Calculated properties

## monoclinic C5FeS5 in C2/c
HISS results
calculated band gap Eg: 3.06 eV

## niobium sulfide NbS2, freestanding sheet, uniaxially strained in-plane by +1%, normal to a shortest lattice vector
r2SCAN meta-GGA results
calculated band gap Eg: 0.00 eV

## orthorhombic AgScSrSSe2 in Cmcm
GW (G₀W₀@HSE06) results
calculated band gap Eg: 2.42 eV

## Y6WO12 in R-3, +1% uniaxial strain along [0001]
HSE12s results
calculated band gap Eg: 4.81 eV

## TiPt3S3Te4Se in Cm
r²SCAN+D3(BJ) results
calculated band gap Eg: 0.00 eV

## tetragonal SnPbSeTe in P4mm
r²SCAN0 results
remark: doubtful
calculated band gap Eg: 1.00 eV

## Cs2HgSe2 in C2/m
DFT (PBEsol) results
calculated band gap Eg: 1.61 eV
experiment: Cs2HgSe2 (Pbam): optical gap 3.0 eV (at an unstated temperature, by diffuse reflectance, on a powder)

## rhombohedral Lu8O8H7F in R3m, 15 GPa
r²SCAN+SOC results
calculated band gap Eg: 3.37 eV

## tetragonal strontium calcium bismuth selenide Sr2Ca2Bi2Se in I4/mmm
WC results
calculated band gap Eg: 0.42 eV

## tetragonal titanium ruthenium nickel antimonide Ti2RuNiSb2 in I-42d
BLYP results
calculated band gap Eg: 0.42 eV

## tetragonal sodium gold zirconium telluride NaAu3ZrTe4 in P-42m, (100)-plane biaxial strain: -1.2%
r2SCAN meta-GGA results
calculated band gap Eg: 0.93 eV

## trigonal molybdenum iridium oxide Mo2IrO6 in P-3m1
r²SCAN+rVV10 results
remark: not the ground state
calculated band gap Eg: 0.00 eV

## trigonal cesium indium bismuth hydride CsInBiH in P3m1, (0001)-plane biaxial strain: -1%
sX-LDA results
remark: doubtful
calculated band gap Eg: 0.18 eV

## Mg5Se4Te in I4/mmm
WC results
calculated band gap Eg: 1.30 eV

## triclinic GaYI2Cl2 in P-1
HSE06 hybrid DFT results
calculated band gap Eg: 2.49 eV

## BiTe2Br4 in P-1
DFT-LDA results
calculated band gap Eg: 0.59 eV